Simulation summary

Calculations on Sr3Pd3Au in No. 12 with r²SCAN yield a Fermi-level density of states of 0.31 per eV per atom.

Calculations on AlRhO4 in No. 109 with r²SCAN yield a net magnetic moment μ of 0.00 μB per atom.

With r²SCAN, we obtain for V3Mn4Fe in P4/mmm an Im ε_inter at ħω = 3 eV of 23 and an Im ε_inter at ħω = 5 eV of 9.0.

With r²SCAN, we obtain for KSr2RuO5 in No. 71 an energy above the ground-state hull of 0.0 meV/atom, an atomisation energy per atom of 4.96 eV atom⁻¹ and a density of 4.84 g/cm^3.

Calculations on Sr3Cu2Ga7 in R-3m with r²SCAN yield a bulk modulus of 60 GPa.

Calculations on YAsO3 in P21/m with r²SCAN yield an electron band mass of 0.76 m₀.

With r2SCAN+rVV10, we obtain for ZrSeSBr2 in No. 2 an electric field gradient Vzz at S of 19.7 ×10²¹ V/m², an electric field gradient asymmetry η at the sulfur nucleus of 0.04, a S NQCC (absolute value) of 33.0 MHz and a highest-frequency S NQR line of 16.5 MHz.

With r2SCAN+rVV10, we obtain for ScCr2Te4 in No. 12 an average Bader charge of Sc of 1.62 e, an average Bader charge of Cr of 0.97 e and an average Bader charge of Te of -0.89 e.

With r2SCAN+rVV10, we obtain for La5Al2Se2 in No. 64 an electric field gradient Vzz at Al of -0.71 ×10²¹ V/m², an electric field gradient asymmetry η at the aluminum nucleus of 0.37, an Al NQCC (absolute value) of 2.51 MHz, a highest-frequency Al NQR line of 0.733 MHz, an electric field gradient Vzz at Se of 2.67 ×10²¹ V/m² and an electric field gradient asymmetry η at the selenium nucleus of 0.83.

Calculations on AgAuH2F8 in No. 12 with HSE06 yield a computed E_gap of 1.94 eV.

Calculations on HfPtSi in No. 216 with r²SCAN yield an electron density-of-states effective mass of 2.3 m₀, a Nc at room temperature of 9e+19 cm⁻³, a splitting between the lowest and second-lowest conduction bands of 0.44 eV, a hole eff. mass of 0.65 m₀, a m*_DOS,h of 3.3 m₀ and a valence band effective density of states Nv at room temperature of 1.5e+20 cm⁻³.

Calculations on LiMnHP2O7 in No. 2 with r2SCAN+U yield an occupation n_2p per O atom of 5.1 and a band center ε_2p − E_VBM of occupied O states of -4.42 eV.

With r2SCAN+rVV10, we obtain for CsLiPtCl6 in No. 149 an energy separation between the two highest valence bands of 0.01 eV.

With r2SCAN+rVV10, we obtain for K2TlCuCl6 in No. 87 a DOS at the Fermi level (SOC included) of 0.12 per eV per atom.

Calculations on H3PO3 in No. 33 with HSE06 yield a computed E_gap of 9.03 eV.

Calculations on Y2Ru3Ir in No. 194 with r²SCAN yield a ΔEf of -0.48 eV atom⁻¹.

With r2SCAN+SOC, we obtain for CsRbAuAs in No. 40 an energy separation of the spin-split valence bands of 12 meV, a valence-band spin-splitting coefficient α of 0.12 eV Å, a conduction-band spin splitting of 0.00 meV and a spin-splitting coefficient α for conduction electrons of 0.18 eV Å.

Calculations on Rb2Sb4S7 in P21/c with r2SCAN+rVV10 yield a ratio of bulk to shear moduli (K/G) of 1.70, a compressional wave velocity of 3.12 km s⁻¹, a transverse speed of sound of 1.79 km s⁻¹, an average sound velocity of 1.99 km s⁻¹, a Debye characteristic temperature of 195 K and an amorphous limit of the lattice thermal conductivity of 0.40 W/mK.

With r²SCAN, we obtain for Sr2Pt2ZnAl in No. 72 a reflectivity at 450 nm of 45 %, a reflectivity at 550 nm of 63 %, a reflectivity at 633 nm of 63 % and a reflectivity at 650 nm of 63 %.

Calculations on Ti5Pt4Ga in P4/mmm with r²SCAN yield a modulus of elasticity in shear of 96.0 GPa, an E-modulus of 245 GPa, a Poisson's ratio of 0.28, a density of 11.7 g/cm^3, a bulk modulus of elasticity of 184 GPa and a universal elastic anisotropy (AU) of 0.70.

With r2SCAN+U+rVV10, we obtain for CuAmBr6 in C2/m an average Bader charge of Cu of 0.83 e, an average Bader charge of Am of 1.92 e and an average Bader charge of Br of -0.46 e.

Calculations on Mg2ZrIn4Sn in No. 139 with r²SCAN yield a volume-normalised absorption cross-section of a small spherical particle in water over 400–700 nm of 9.7 μm²/μm³ and a volume-normalised absorption cross-section of a small spherical particle in water over 700–1350 nm of 2.9 μm²/μm³.

With r²SCAN, we obtain for Mg14ZrSn in No. 187 an occupation n_4d per Zr atom of 4.1, a Zr 4d-band center vs. EF (occupied states) of -0.98 eV, an occupation n_5s per Sn atom of 1.8, a Sn 5s-band center vs. EF (occupied states) of -7.47 eV, an occupation n_5p per Sn atom of 4.2 and a Sn 5p-band center vs. EF (occupied states) of -2.85 eV.

Calculations on Cs2TlAgCl6 in Fm-3m with HSE06 yield a computed smallest direct gap of 0.67 eV, a computed band gap in the presence of spin-orbit coupling of 0.66 eV and a computed SOC-corrected minimum direct gap of 0.66 eV. Experiment gives it a band gap of 1.96 eV (double perovskite, direct, parity-forbidden transition) and a band gap of 2.0 eV.